Computed values

Formula; Space group; Case; Method; Remark; Result; lab value
WO₃; P4̄2₁m; -; DFT (LDA); -; "lattice constant a 7.564 Å; lattice constant c 3.832 Å"; -
ordered InTe₀.₁₂₅Se₀.₁₂₅S₀.₇₅; Cm; -; PET-OMAD-S (machine-learned potential); doubtful: it relaxed to a cell whose proportions differ from the given one's by over 8%; bulk modulus 29 GPa; -
B1 LiCl; -; -; DFT (LDA); -; calculated band gap 6.04 eV; band gap 9.4 eV (NaCl structure)
ordered Ta₀.₅Nb₀.₅C; R3̄m; neutral carbon vacancy defect, 28 atoms per supercell; DFT-PBE; -; density of states within about 0.4 eV of the Fermi level 0.355 states/eV per atom; -
Cd₆TeSSe₄; Cm; -; PBEsol+D3; doubtful: it includes the strain energy of another functional's geometry; energy of mixing from Cd3SSe2 and Cd3TeSe2 in the Cmc21 structure 3.586 meV/atom; -
RuPt₄(001) surface; Immm; 13.8-Å-thick slab; DFT-PBE; -; work function 4.96 eV; -
Cd₆S₄TeSe; Cm; -; DFT-PBEsol; -; calculated band gap 0.00 eV; -
InGaAlAs₃; Pmm2; neutral gallium vacancy defect, 24 atoms per supercell; DFT (LDA); -; "mean outward shift of the defect site's first shell of neighbours -0.312 Å; largest shift of a host atom 0.558 Å"; -
ordered Ga₀.₅Al₀.₅P₀.₈₇₅As₀.₁₂₅; P3m1; neutral phosphorus vacancy defect (site 3 of 7), 48 atoms per supercell; DFT-PBEsol; doubtful; "net spin moment of the cell 0.249 μB; largest spin moment on one atom 0.028 μB"; -
CoCu; P3̄m1; -; DFT-PBEsol; -; bulk modulus 194 GPa; -
TiNbO4; Cmmm; (100) surface, 10.0 Å film; DFT-PBE; -; density of states within about 0.2 eV of the Fermi level 0.451 states/eV per atom; -
ordered NbAs₀.₅P₀.₅; Imm2; -; DFT-PBE; doubtful; "density of states within about 0.2 eV of the Fermi level 0.184 states/eV per atom; mean Fermi velocity 3.075 10⁵ m/s"; -
ordered Na₃OBr₀.₅Cl₀.₅; Fm3̄m; -; DFT-r2SCAN; -; lattice constant a 8.991 Å; -
Sr2HfSnO6; I4/m; Sb substituting for Sn, 1 in 4; SevenNet-l3i5+D3(BJ) (machine-learned potential); -; substitution energy 1.50 eV; -
ordered InAl₀.₅Ga₀.₅ZnO₄; R3m; -; DFT-r2SCAN; -; volume 11.4 Å³/atom; -
Si₂CN₄(100) surface; Aea2; 5.5-Å-thick slab; DFT-PBE; doubtful: it includes the strain energy of another functional's geometry; surface energy 1.24 J/m2; -
Bi₂Te₃; -; two-dimensional (2D) nanosheet; DFT-PBE; -; ionization energy 5.45 eV; -
Sn₂GeSeTe₂; P3m1; neutral tin-on-selenium antisite defect, supercell size: 24 atoms, reference: pure elements; DFT-PBEsol; doubtful; defect formation energy 1.42 eV; -
HfSSe; P3m1; two-dimensional (2D) nanosheet, thickness of 2 layers; rSCAN; doubtful; ionization energy 6.03 eV; -
MgZnSSe; P3m1; (11-20) surface, 8.1 Å film; DFT (LDA); -; calculated smallest direct gap 2.398 eV; -
LaSbTe(101) surface; P4/nmm; 7.9-Å-thick slab; DFT-PBEsol; -; "mean distance to the nearest neighbour 3.059 Å; distance between the film's outermost nuclei 7.140 Å; shortest distance between two atoms 2.901 Å"; -
Mg₇S₆Se; Imm2; antimony incorporated on the sulfur sublattice (site 2 of 3), 8.33% Sb-doped; DFT-r2SCAN; -; "net spin moment of the cell 1 μB; largest spin moment on one atom 0.293 μB"; -
2H-MoS₂; -; neutral molybdenum interstitial, 24 atoms per supercell; DFT-HSE06; doubtful; "net spin moment of the cell 0.500 μB; largest spin moment on one atom 0.147 μB"; -
Sn₂Sb₂SeTe₄; Cm; -; DFT-PBEsol; -; calculated band gap 0.00 eV; -
CrSi(001) surface; P2₁3; 9.1-Å-thick slab; DFT-PBEsol; doubtful; density of states within about 0.2 eV of the Fermi level 0.995 states/eV per atom; -
NaAg₂; Fd3̄m; neutral hydrogen in an interstitial position, 24 atoms per supercell; LAK; -; density of states within about 0.4 eV of the Fermi level 0.254 states/eV per atom; -
BPS₄(100) surface; I4̄; 7.9-Å-thick slab; DFT-r2SCAN; -; calculated smallest direct gap 2.426 eV; bulk BPS4 (alloy, Ibam): band gap 3.3 eV (UV-vis-NIR spectroscopy)
Cd₃SSe₂; Cm; neutral cadmium vacancy defect (site 4 of 6), supercell size: 36 atoms, reference: pure elements; DFT-PBEsol; doubtful; defect formation energy 3.39 eV; -
SnGe2; P-3m1; -; DFT-PBE; -; volume 28.1 Å³/atom; -
SrBiO₂I; Cmcm; -; DFT-r2SCAN; -; volume 23.3 Å³/atom; volume 22.80 Å³/atom (diffraction)
1T-SnSe₂; P3̄m1; two-dimensional (2D) nanosheet, 1 ML; CHGNet 0.3.0+D3(BJ) (machine-learned potential); -; cleavage energy 0.39 J/m2; -
ordered WGe₀.₅Si₁.₅; P2/m; neutral germanium-on-silicon antisite defect (next to 1 Ge, 4 Si and 5 W), supercell size: 24 atoms, reference: pure elements; WC; doubtful: it includes the strain energy of another functional's geometry; defect formation energy 0.83 eV; -